Computed values

Compound, Symmetry, Case, measured, Method, Remark, Result
WMoTe4, Pmma, -, -, optB88-vdW, -, ΔHf -0.13 eV/atom
InAlO3, C2/m, -, -, HSE06@PBE, -, calculated band-gap energy 3.57 eV
Hf2Ti2VN5, R-3m, -4.5% uniaxial strain along [11-20], -, PBE, -, c 38.04 Å; volumetric mass density 9.482 g cm⁻³; mean nearest-neighbor separation 2.134 Å; smallest first-neighbour distance of nitrogen 2.084 Å; maximum distance from N to its first-shell neighbors 2.240 Å; average strain perpendicular to the loading direction 1.167 %
Sc4InN5, R-3m, -0.75% uniaxial strain along [11-20], -, r2SCAN, -, c 39.21 Å; volumetric mass density 5.194 g cm⁻³; mean nearest-neighbor separation 2.254 Å; smallest first-neighbour distance of indium 2.303 Å; maximum distance from In to its first-shell neighbors 2.319 Å; average strain perpendicular to the loading direction 0.160 %
RbCo2F6, Imma, -, -, PBE+U, -, highest spin magnetic moment among all atomic sites 3.240 μ_B
SnHfSiO6, P2, +1.5% uniaxial strain along [010], -, PBEsol, -, calculated band-gap energy 3.55 eV
InGaS2, R3m, on the lattice of InGaSe2, -, optB88-vdW, -, calculated band-gap energy 0.32 eV
CdHgSe2, P-4m2, "-4.5% biaxial strain in the (001) plane, other dimensions held", -, PBE0, -, calculated band-gap energy 1.06 eV
gamma-SnF2, -, -, "SnF2 (monoclinic, C2/c): density 4.85 g/cm³", PBEsol, -, volumetric mass density 4.991 g cm⁻³; mean nearest-neighbor separation 2.127 Å; c 8.183 Å; shortest Sn–X distance (X any atom) 2.127 Å
SnSiO4, P2, -2% uniaxial strain along [010], -, r2SCAN, -, V/N 13.8 Å³/atom
In3PSb2, I4/mmm, +1.6% uniaxial strain along [100], -, r2SCAN, -, calculated band-gap energy 0.00 eV
Sn3SiO8, P2, -, -, PBE, -, V/N 11.3 Å³/atom
Pb2LaNbO6, Pmm2, "-3% uniaxial strain along [001], other dimensions held", -, PBE0@PBE, -, calculated minimum vertical band gap 3.820 eV
Fe4Pt5Ni7, P-4m2, -, -, MACE-MPA-0 (machine-learned potential), -, V/N 12.9 Å³/atom
TiSnSSe3, -, "sheet, +2% uniaxial strain along a shortest lattice vector", -, r2SCAN, -, lowest Γ-point phonon frequency excluding acoustic modes (imaginary reported as negative) -119.9 cm-1
AlSn, P-6m2, -3% uniaxial strain along [0001], -, LDA, -, V/N 23.5 Å³/atom
ScMn4Al8, I4/mmm, "+1.5% uniaxial strain along [100], other dimensions held", -, PBEsol, -, DOS within ~0.4 eV of EF 0.667 states/eV per atom; strain energy Es 2.742 meV per atom; tension-positive uniaxial stress 4.297 GPa
Pb3ZrRu2O9, Cmmm, -, -, r2SCAN, -, "volumetric mass density 8.992 g cm⁻³; mean nearest-neighbor separation 2.127 Å; unit-cell parameter a 5.682 Å; unit cell dimension b 17.02 Å; c 4.044 Å; ⟨dNN⟩ (Ru site, 6-fold coordination) 1.988 Å"
Ag4SnSe2S2, P-421m, -, -, SevenNet-0 (machine-learned potential), -, ΔHf -0.10 eV/atom
MgI2, P4/mmm, -, "MgI2 (P-3m1): formation enthalpy -364.1 kJ/mol, or -1.258 eV/atom (quoted from a thermochemical compilation)", LDA, doubtful: it includes the strain energy of another functional's geometry, ΔHf -0.92 eV/atom
wurtzite InN, P63mc, -0.75% biaxial strain in the (11-20) plane, unstrained InN (P63mc): volume 15.39 Å³/atom (diffraction), PBE, -, V/N 16.2 Å³/atom
Bi2Te3, R-3m, -, smallest direct gap 0.18 eV, LAK, -, calculated minimum vertical band gap 0.581 eV
MgHg4Se3Te2, R3m, -, -, PBEsol, -, "volumetric mass density 7.132 g cm⁻³; mean nearest-neighbor separation 2.681 Å; unit-cell parameter a 4.435 Å; c 54.09 Å; ⟨dNN⟩ (Hg site, 4-fold coordination) 2.726 Å"
YPb2TaO6, Amm2, +4.5% uniaxial strain along [010], -, PBE, -, maximum distance from Y to its first-shell neighbors 2.412 Å; average strain perpendicular to the loading direction -0.887 %
TaVS5, Pm, -, -, PBE, -, calculated band-gap energy 0.00 eV
hexagonal CaLi2, -, -, volume 28.97 Å³/atom (diffraction), PBE, -, V/N 27.7 Å³/atom
alpha-quartz SiO2, P3121, -2.4% biaxial strain in the (0001) plane, -, r2SCAN, doubtful, hole conductivity effective mass (directional harmonic mean) 3.410 mₑ
Sn3HfO8, R-3, -, -, PBE, -, "volumetric mass density 7.933 g cm⁻³; mean nearest-neighbor separation 2.106 Å; unit-cell parameter a 7.391 Å; c 8.796 Å; ⟨dNN⟩ (Hf site, 6-fold coordination) 2.126 Å"
MnSiN2, Pna21, "+1% biaxial strain in the (010) plane, other dimensions held", -, r2SCAN, -, effective mass of electrons 2.79 mₑ
Hf5Nb2N7, C2/m, -, -, PBE, -, DOS within ~0.4 eV of EF 0.292 states/eV per atom
Pb2TiSnO6, P4/mmm, -, -, PW91, -, calculated minimum vertical band gap 1.914 eV
Mg4Se3S, Pm-3m, +2.4% shear strain between [001] and [110], -, PBE0@PBE, -, calculated minimum vertical band gap 3.327 eV